DFT results

At the r²SCAN level, the (101) surface of Ta5W4Zn (P4/mmm) (9.5 Å film) shows a surface energy of 3.43 J/m².
According to r2SCAN+SOC, Hf<sub>3</sub>Ge<sub>2</sub> (#127) has a density of states within about 0.4 eV of the Fermi level of 0.609 states/eV per atom.
According to DFT-LDA, NbMoSi2C4 (P3m1) has a density of states within about 0.4 eV of the Fermi level of 0.482 states/eV per atom.
At the SG4 level, Ba3Sr3Ir3AlGa2 (Cm) shows a calculated band gap of 0.00 eV.
According to GGA-PBEsol, InAlBi<sub>2</sub> (#122) has a lowest optical phonon at the zone centre (negative if imaginary) of 26.23 cm⁻¹.
According to DD-RSH-CAM, ScMnF<sub>5</sub> (#15) has a calculated widest gap near the Fermi level of 9.854 eV, a calculated gap between filled and empty levels of 9.854 eV and a largest spin moment on one atom of 4.483 μB.
According to r²SCAN, Ir substituting for W in WO3 (Pm-3m) (1 in 8) has a lattice constant a of 3.790 Å and a change in volume per atom of -0.465 %.
According to AM05, BaCaAuO<sub>2</sub>Cl (#10) has a hole mass (harmonic mean over directions) of 2.821 m_e and an energy of mixing from Ba2AuO2Cl and Ca2AuO2Cl in the R-3m structure of 31.25 meV/atom.
At the GGA-PBEsol level, a (010) film of Ag2PdF4 (about 9 Å thick (on the ordered crystal's own axes), with Br for the outermost F) shows an ionization potential of 5.64 eV.
At the HSE level, Sr substituting for La in LaPdGa5 (P4/mmm) (1 in 4) shows a density of states within about 0.4 eV of the Fermi level of 0.341 states/eV per atom.
According to r²SCAN, K<sub>3</sub>ScH<sub>2</sub>F<sub>4</sub> (#12) (remark: doubtful) has a mean electron mass of 7.13 electron masses.
At the HSE level, Ti<sub>2</sub>NbZn(100) (#139) (5.9 Å thick) (remark: doubtful: it includes the strain energy of another functional's geometry) shows a surface energy of 1.97 J/m².
Experiment gives CuInS2 (I-42d) a band gap of 1.53 eV (bulk). At the MS0 level, roquesite (CuInS<sub>2</sub>) shows a calculated widest gap near the Fermi level of 0.326 eV and a calculated gap between filled and empty levels of 0.326 eV.
According to PET-OMat-S (machine-learned potential), Nb<sub>3</sub>WC<sub>4</sub> (#42) has a volume of 11.4 Å³ per atom.
At the optB88-vdW level, Zr<sub>4</sub>NiGa(100) (#97) (6.7 Å thick) shows a density of states within about 0.2 eV of the Fermi level of 1.037 states/eV per atom.
At the GGA-PBEsol level, the point defect Li<sub>Mo</sub> in MoAl<sub>5</sub> (#167) (1 out of 8) shows a density of states within about 0.4 eV of the Fermi level of 0.300 states/eV per atom.
According to AM05, MgTiN<sub>2</sub> (#62) has a calculated band gap of 0.58 eV.
According to r²SCAN, Mn<sub>2</sub>Fe<sub>2</sub>Co(11-20) (#160) (3.6 Å thick) has a net moment of 3.21 μB per atom.
At the GGA-PBEsol level, Mn substituting for Li in LiNbO2 (P63/mmc) (12.5% Mn) shows a net spin moment of the cell of 4 μB and a largest spin moment on one atom of 3.870 μB.
In the lab, Cu3Nb2O8 (P-1) shows a band gap of 2.5 eV (film, 145 nm, 295 K, UV-vis absorption edge). At the r2SCANh level, the point defect Ba<sub>Nb</sub> in Cu<sub>3</sub>Nb<sub>2</sub>O<sub>8</sub> (#2) (1 out of 4) (remark: not the ground state) shows a calculated widest gap near the Fermi level of 1.460 eV, a calculated gap between filled and empty levels of 1.460 eV, a net spin moment of the cell of 3 μB and a largest spin moment on one atom of 0.732 μB.
According to SevenNet-l3i5 (machine-learned potential), MgZnSi2O6 (C2/c) (remark: without LO-TO splitting) has a top optical phonon of 1033 cm⁻¹.
According to rVV10, the point defect V<sub>Li</sub> (q = 0) (site 2 of 3) in Li<sub>5</sub>Tl<sub>2</sub> (#166) (28-atom simulation cell, Li-rich chemical potentials) (remark: doubtful: it includes the strain energy of another functional's geometry) has a defect formation energy of 0.78 eV.
According to DFT-LDA, a nanosheet of Sr<sub>2</sub>FeO<sub>3</sub>Br (#129) (number of layers: 2) has a work function of 5.28 eV.
According to PET-MAD-S 1.6 (machine-learned potential), BeHg<sub>2</sub>ZnSeTe<sub>3</sub> (#6) has a shear modulus (Hill average) of 20.03 GPa, a Young's modulus (Hill average) of 52.46 GPa, a highest zone-centre vibration of the computed cell of 473.8 cm⁻¹, an energy of mixing from Hg3ZnSeTe3 and Be3ZnSeTe3 in the Pmm2 structure of 7.716 meV/atom, a Poisson's ratio (Hill average) of 0.309 and a longitudinal speed of sound in a polycrystal of 3.267 km/s.